DFT results

HSE06 gives WLiN2H3 [P-6m2, No. 187] a calculated band-gap energy of 2.4 eV.
r2SCAN gives PdCuH [P4/mmm] a magnetic moment per atom of 0.0 μB/atom.
HSE06 predicts that AlMgSiN3 [Cc, No. 9] has a calculated minimum vertical gap between the valence and conduction bands of 5.80 eV.
r2SCAN gives SiAsBr [P21/m] an electronic dielectric constant of 6.18.
Measurements on TiGe2 (Fddd) find a volume of 15.97 Å³/atom (diffraction). LDA gives TiGe2 [Cmcm] (compare: mixture) a V0 (LDA) of 15.26 Å³ per atom and an energy of formation ΔEf (DFT-LDA) of -0.514 eV/atom.
r2SCAN predicts that NdGdB2O6 [P21/m, No. 11] (remark: 4f moments left out; the magnetic order is undecided) has a magnetic moment per atom of 0.0 μB/atom.
r2SCAN gives Ca2NaSiN3 [C2/m, No. 12] an electronic dielectric constant of 4.63, a min. optical phonon freq. (Γ point) of 119 cm-1, a highest zone-centre phonon wavenumber with the longitudinal-optical (LO) correction of 921 cm-1 and a mean wavenumber of the polar vibrational modes of 202 cm-1.
G₀W₀@r2SCAN (with r2SCAN's spin-orbit coupling added) gives ilmenite-type TiSnO3 [R-3] a calculated lowest direct G₀W₀ quasiparticle gap including SOC of 3.28 eV and a calculated difference between the direct and fundamental band gaps (G0W0+SOC) of 0.43 eV.
r2SCAN gives ScCo2Al [Fm-3m] a mass density of 6.00 g cm⁻³, a formation energy with respect to competing phases of 4 meV per atom, a cohesive energy of 4.69 eV/atom and a N(EF) of 0.30 per eV per atom.
HSE06 predicts that AcLiSbH [P3m1, No. 156] has a calculated minimum vertical gap between the valence and conduction bands of 1.91 eV and a mass density of 7.08 g cm⁻³.
r2SCAN gives Cu2LiS2 [I-42d, No. 122] a mass density of 4.28 g cm⁻³, a formation energy with respect to competing phases of 28 meV per atom, a cohesive energy of 3.67 eV/atom and a N(EF) of 0.50 per eV per atom.
r2SCAN+rVV10 predicts that ReNbO6 [C2, No. 5] has a cell volume per atom of 18 Å³ per atom.
r2SCAN gives Bi2Th [P4/nmm, No. 129] a r2SCAN resistivity of a square wire of width 8 nm at room temperature of 42.0 μΩ·cm.
r2SCAN gives AgSrLi7 [P4/mmm, No. 123] a maximum zone-center phonon frequency without the nonanalytic correction of 360 cm-1, a lowest optic-mode frequency ω_opt,min of 28 cm-1 and a vibrational frequency of strontium moving in phase with its own copies of 73 cm-1.
HSE06 predicts that YbLa2S4 [I-42d, No. 122] has a calculated minimum vertical gap between the valence and conduction bands of 1.73 eV.
r2SCAN predicts that ordered K0.5Li0.5NO3 [P-4, No. 81] has a cell volume per atom of 14 Å³ per atom.
r2SCAN, averaged at 300 K predicts that FeTlSe2 [I-4m2, No. 119] has a direction-averaged hole mass of 0.92 m0.
r2SCAN, averaged at 300 K predicts that BiSiTe3 [R-3, No. 148] has a direction-averaged hole mass of 0.42 m0.
r2SCAN+rVV10 predicts that Sn2Lu [Cmcm, No. 63] has a magnetic moment per atom of 0.0 μB/atom.
r2SCAN+rVV10 gives Ta2CsO5F [I-4m2, No. 119] a mass density of 6.82 g cm⁻³ and a cohesive energy of 6.79 eV/atom.
r2SCAN gives monoclinic Ni3Ta a mass density of 12.36 g cm⁻³, a cohesive energy of 5.82 eV/atom and a N(EF) of 0.43 per eV per atom.
HSE06 gives boron oxide (B2O3) [Fdd2, No. 43] a calculated minimum vertical gap between the valence and conduction bands of 7.71 eV.
PBEsol gives SrHf3S6 [C2/m] a formation energy per atom of -1.8 eV/atom.
Boltzmann equation in PET-MAD, on a structure that the potential relaxed and DFT didn't gives AlScMgO4 [R3m, No. 160] (temperature: 300) a proportion of lattice thermal conductivity due to interband phonon tunnelling at room temperature (Boltzmann transport, machine-learned interatomic potential) of 2 %, a fractional four-phonon scattering rate Γ4/Γ_tot of heat-carrying phonons at room temperature from the Boltzmann transport equation (BTE) using an ML interatomic potential of 4 % and a Λ50 at room temperature (phonon BTE, MLIP) of 49.1 nm.